First-principles data

With BLYP, we obtain for PbAg2Se2 [P-3m1, No. 164] (remark: without LO-TO splitting) a top optical phonon of 140 cm-1.
With rVV10, we obtain for ordered Hf0.25Zr0.75Se0.25Te1.75 [Pm, No. 6] (remark: without LO-TO splitting) a top optical phonon of 211 cm-1.
With SG4, we obtain for alpha-quartz GeO2 [P3_121, No. 152] (-1.5% biaxial strain parallel to (0001)) (remark: without LO-TO splitting) a top optical phonon of 905 cm-1. As measured, unstrained GeO2 (P3121) has a highest zone-centre phonon of 960 cm⁻¹ (Raman).
With r²SCAN, we obtain for Rb2LiBi [Cmcm] (-1% biaxial strain in the (001) plane) (remark: without LO-TO splitting) a top optical phonon of 416 cm-1.
Calculations on alpha′-Ga2S3 [Cc, No. 9] (external pressure of 2 GPa) with GGA-PBEsol (remark: without LO-TO splitting) yield a top optical phonon of 399 cm-1. Measurements on Ga2S3 (Cc) at ambient pressure find a highest zone-centre phonon of 411 cm⁻¹ (powder, infrared spectroscopy).
Calculations on ordered Mg0.6Zn0.4O [C2/m, No. 12] (+1.5% biaxial (010) strain at constant perpendicular cell length) with HSE (remark: without LO-TO splitting) yield a top optical phonon of 559 cm-1.
Calculations on ScTiN [P-6m2, No. 187] with PET-OMat-S (machine-learned potential) (remark: without LO-TO splitting) yield a top optical phonon of 610 cm-1.
Calculations on MnAu2 [I4/mmm] (on the lattice of TiAu2) with r²SCAN (remark: without LO-TO splitting) yield a top optical phonon of 169 cm-1.